First-principles data

[DFT (PBEsol)] hcp yttrium: electronic DOS in a window of about ±0.2 eV centered on the Fermi energy = 1.944 states/eV per atom, mean magnitude of the group velocity on the Fermi surface = 2.651 10⁵ m/s, direction-averaged Drude plasma frequency = 4.149 eV, in-plane Drude plasma frequency = 3.490 eV, intraband plasma energy for polarisation parallel to the c axis = 5.222 eV, directionally averaged resistivity–mean free path product = 9.837 10⁻¹⁶ Ω m²
[DFT-LDA] CsCl-type LaCd: electronic DOS in a window of about ±0.2 eV centered on the Fermi energy = 1.259 states/eV per atom, mean magnitude of the group velocity on the Fermi surface = 3.563 10⁵ m/s
[DFT-LDA] cubic MgAg2Al (space group Fm-3m, cubic): electronic DOS in a window of about ±0.2 eV centered on the Fermi energy = 0.205 states/eV per atom, mean magnitude of the group velocity on the Fermi surface = 13.03 10⁵ m/s
[DFT-LDA] tetragonal HfTaCN (space group P4/mmm, tetragonal), on the lattice of TiTaCN: electronic DOS in a window of about ±0.2 eV centered on the Fermi energy = 0.271 states/eV per atom, mean magnitude of the group velocity on the Fermi surface = 9.960 10⁵ m/s
[PW91] B2 ruthenium aluminide, +1.6% uniaxial strain along [110]: electronic DOS in a window of about ±0.2 eV centered on the Fermi energy = 0.780 states/eV per atom, mean magnitude of the group velocity on the Fermi surface = 5.603 10⁵ m/s
[vdW-DF2] cubic Nb3Sb (space group Pm-3n, cubic) (remark: doubtful): electronic DOS in a window of about ±0.2 eV centered on the Fermi energy = 0.482 states/eV per atom
[DFT-LDA] body-centered cubic rubidium, at 6 GPa: electronic DOS in a window of about ±0.2 eV centered on the Fermi energy = 0.925 states/eV per atom, mean magnitude of the group velocity on the Fermi surface = 5.481 10⁵ m/s, modulus of rigidity (Hill average) = 3.22 GPa, Young's modulus (Voigt–Reuss–Hill average) = 9.17 GPa, single-crystal elastic constant C11 = 20.83 GPa, single-crystal elastic constant C12 = 19.12 GPa; vs measured: Rb (Im-3m) at ambient pressure: C11 = 2.96 GPa (single crystal, 298 K), C12 = 2.44 GPa (single crystal, 298 K); Rb (bcc, Im-3m) at ambient pressure: shear modulus = 0.91 GPa (298 K, annealed), Young's modulus = 2.35 GPa
[DFT (PBEsol)] AuGa2 (space group Fm-3m), -1.5% biaxial strain in the (001) plane: electronic DOS in a window of about ±0.2 eV centered on the Fermi energy = 0.304 states/eV per atom, mean magnitude of the group velocity on the Fermi surface = 11.10 10⁵ m/s, direction-averaged Drude plasma frequency = 7.571 eV, in-plane Drude plasma frequency = 7.429 eV, intraband plasma energy for polarisation parallel to the c axis = 7.849 eV, directionally averaged resistivity–mean free path product = 10.53 10⁻¹⁶ Ω m²
[DFT (PBEsol)] bcc tungsten, -2% biaxial strain in the (111) plane: electronic DOS in a window of about ±0.2 eV centered on the Fermi energy = 0.463 states/eV per atom, mean magnitude of the group velocity on the Fermi surface = 8.417 10⁵ m/s, direction-averaged Drude plasma frequency = 8.072 eV, in-plane Drude plasma frequency = 8.085 eV, intraband plasma energy for polarisation parallel to the c axis = 8.045 eV, directionally averaged resistivity–mean free path product = 7.469 10⁻¹⁶ Ω m²; vs measured: W (Im-3m): product of resistivity and mean free path = 10.1 10⁻¹⁶ Ω m² (film, by Fuchs' model, Fuchs-Sondheimer fit of resistivity against thickness); unstrained W (Im-3m): plasma energy = 6.2 eV (295 K, Drude fit), plasma energy = 6.41 eV (Drude fit by eye to infrared optical constants)
[r2SCAN meta-GGA] L12 ScGa3 (space group Pm-3m, cubic): electronic DOS in a window of about ±0.2 eV centered on the Fermi energy = 0.414 states/eV per atom, direction-averaged Drude plasma frequency = 7.138 eV, directionally averaged resistivity–mean free path product = 8.912 10⁻¹⁶ Ω m²
[DFT (PBEsol)] cubic InTe (indium monotelluride) (space group Fm-3m, cubic), at 1.5 GPa: electronic DOS in a window of about ±0.2 eV centered on the Fermi energy = 0.450 states/eV per atom, mean magnitude of the group velocity on the Fermi surface = 10.30 10⁵ m/s
[DFT (PBEsol)] CuAg2Sn (space group Fm-3m), on the lattice of LiAg2Sn: electronic DOS in a window of about ±0.2 eV centered on the Fermi energy = 0.218 states/eV per atom, mean magnitude of the group velocity on the Fermi surface = 11.80 10⁵ m/s
[DFT (PBEsol)] tetragonal TiAlN2 (space group P4/nmm, tetragonal), on the lattice of ScAlN2: electronic DOS in a window of about ±0.2 eV centered on the Fermi energy = 0.238 states/eV per atom
[DFT-LDA] tetragonal CaPd2Si2 (space group I4/mmm, tetragonal), on the lattice of CaNi2Si2: electronic DOS in a window of about ±0.2 eV centered on the Fermi energy = 0.527 states/eV per atom
[DFT (PBE)] RuO2 (space group P42/mnm), -0.5% uniaxial strain along [110]: electronic DOS in a window of about ±0.2 eV centered on the Fermi energy = 0.589 states/eV per atom, energy relative to the unstrained structure = 0.401 meV per atom, uniaxial stress σ (positive in tension) = -2.107 GPa
[DFT (PBEsol)] cubic Na (sodium) (space group Im-3m, cubic), +3.38% shear strain between [110] and [001]: electronic DOS in a window of about ±0.2 eV centered on the Fermi energy = 0.460 states/eV per atom, mean magnitude of the group velocity on the Fermi surface = 10.69 10⁵ m/s, direction-averaged Drude plasma frequency = 6.040 eV, directionally averaged resistivity–mean free path product = 13.93 10⁻¹⁶ Ω m², energy relative to the unstrained structure = 0.353 meV per atom, shearing stress = 0.143 GPa; vs measured: unstrained Na (bcc, Im-3m): plasma energy = 5.71 eV (optical)
[r2SCAN meta-GGA] cubic La3YN (space group Pm-3m, cubic): electronic DOS in a window of about ±0.2 eV centered on the Fermi energy = 0.971 states/eV per atom, modulus of rigidity (Hill average) = 28.52 GPa, Young's modulus (Voigt–Reuss–Hill average) = 72.50 GPa, single-crystal elastic constant C11 = 81.38 GPa, single-crystal elastic constant C12 = 38.48 GPa, single-crystal elastic constant C44 = 34.51 GPa
[WC] sudburyite (palladium antimonide) (space group P63/mmc, hexagonal): electronic DOS in a window of about ±0.2 eV centered on the Fermi energy = 0.466 states/eV per atom, mean magnitude of the group velocity on the Fermi surface = 7.609 10⁵ m/s
[DFT-LDA] TaMoN2 (space group P-6m2): electronic DOS in a window of about ±0.2 eV centered on the Fermi energy = 0.377 states/eV per atom
[DFT (PBEsol)] L12 LaPd3 (space group Pm-3m, cubic): electronic DOS in a window of about ±0.2 eV centered on the Fermi energy = 0.238 states/eV per atom, mean magnitude of the group velocity on the Fermi surface = 7.495 10⁵ m/s, direction-averaged Drude plasma frequency = 4.569 eV, directionally averaged resistivity–mean free path product = 18.75 10⁻¹⁶ Ω m²
[DFT (PBEsol)] face-centered cubic aluminum, +0.75% biaxial strain in the (001) plane: electronic DOS in a window of about ±0.2 eV centered on the Fermi energy = 0.387 states/eV per atom, mean magnitude of the group velocity on the Fermi surface = 14.92 10⁵ m/s, direction-averaged Drude plasma frequency = 12.47 eV, in-plane Drude plasma frequency = 12.53 eV, intraband plasma energy for polarisation parallel to the c axis = 12.36 eV, directionally averaged resistivity–mean free path product = 4.971 10⁻¹⁶ Ω m²; vs measured: unstrained Al (Fm-3m): plasma energy = 15.3 eV (Drude fit to optical data), plasma energy = 14.76 eV (Drude fit to measurements, epsilon infinity taken as 1), product of resistivity and mean free path = 7.6 10⁻¹⁶ Ω m² (single crystal, by Fuchs' model, residual resistivity against thickness); unstrained Al (fcc, Fm-3m): plasma energy = 14.75 eV (optical)
[DFT (PBEsol)] AlB2-type niobium diboride (space group P6/mmm, hexagonal), -0.5% uniaxial strain along [0001]: electronic DOS in a window of about ±0.2 eV centered on the Fermi energy = 0.329 states/eV per atom, mean magnitude of the group velocity on the Fermi surface = 8.315 10⁵ m/s, direction-averaged Drude plasma frequency = 8.510 eV, in-plane Drude plasma frequency = 8.377 eV, intraband plasma energy for polarisation parallel to the c axis = 8.771 eV, directionally averaged resistivity–mean free path product = 6.051 10⁻¹⁶ Ω m²
[LAK] cubic ordered Nb0.5Ta0.5Mo (space group Fm-3m, cubic): electronic DOS in a window of about ±0.2 eV centered on the Fermi energy = 0.670 states/eV per atom, mean magnitude of the group velocity on the Fermi surface = 6.940 10⁵ m/s
[r2SCAN meta-GGA] tetragonal NbCu (space group I41/amd, tetragonal): electronic DOS in a window of about ±0.2 eV centered on the Fermi energy = 0.987 states/eV per atom, mean magnitude of the group velocity on the Fermi surface = 3.095 10⁵ m/s, direction-averaged Drude plasma frequency = 4.969 eV, in-plane Drude plasma frequency = 4.119 eV, intraband plasma energy for polarisation parallel to the c axis = 6.336 eV, directionally averaged resistivity–mean free path product = 8.267 10⁻¹⁶ Ω m²